Calculated properties

wurtzite ZnSe, (0001) in-plane biaxial strain of +3% / DFT-PBEsol (remark: without LO-TO splitting) / highest optical phonon frequency at Γ: 210 cm⁻¹ [measured: unstrained ZnSe (zinc blende, F-43m): highest zone-centre phonon = 205 cm⁻¹ (powder, 300 K, Raman scattering)]
GaAs, 2D slab / GFN1-xTB (tight binding) (remark: without LO-TO splitting) / highest optical phonon frequency at Γ: 282 cm⁻¹
rhombohedral Li4NbZn3O8 [R-3m] / SevenNet-l3i5 (machine-learned potential) (remark: without LO-TO splitting) / highest optical phonon frequency at Γ: 631 cm⁻¹
BaGeZr2O6 [Pmm2] / SevenNet-0 (machine-learned potential) (remark: without LO-TO splitting) / highest optical phonon frequency at Γ: 654 cm⁻¹
rhombohedral Ga2Al3N5 [R3m] / SevenNet-l3i5 (machine-learned potential) (remark: without LO-TO splitting) / highest optical phonon frequency at Γ: 795 cm⁻¹
cubic SrTiO3 [Pm-3m] / DFT-PBE (remark: without LO-TO splitting) / highest optical phonon frequency at Γ: 509 cm⁻¹ [measured: highest zone-centre phonon = 546 cm⁻¹ (cubic perovskite, earlier experimental reports)]
beta-Sn3N4 [P63/m], +3% biaxial strain in the (0001) plane, other dimensions held / DFT-PBEsol (remark: without LO-TO splitting) / highest optical phonon frequency at Γ: 697 cm⁻¹
trigonal LiCrAsI [P3m1] / PBEsol+U (remark: without LO-TO splitting) / highest optical phonon frequency at Γ: 319 cm⁻¹
cubic Cu2AuSn [F-43m] / PET-OMat-S (machine-learned potential) (remark: without LO-TO splitting) / highest optical phonon frequency at Γ: 141 cm⁻¹
Ruddlesden-Popper Ba2ZrS4, (001) in-plane biaxial strain of -1% / DFT (LDA) (remark: without LO-TO splitting) / highest optical phonon frequency at Γ: 414 cm⁻¹
zinc-blende AgBr / DFT-PBEsol (remark: without LO-TO splitting) / highest optical phonon frequency at Γ: 115 cm⁻¹ [measured: AgBr (Fm-3m): highest zone-centre phonon = 85 cm⁻¹ (25 K, far-infrared reflection)]
rhombohedral Sc2GaAlN4 [R3m], pressurized to 6 GPa / DFT-PBE (remark: without LO-TO splitting) / highest optical phonon frequency at Γ: 709 cm⁻¹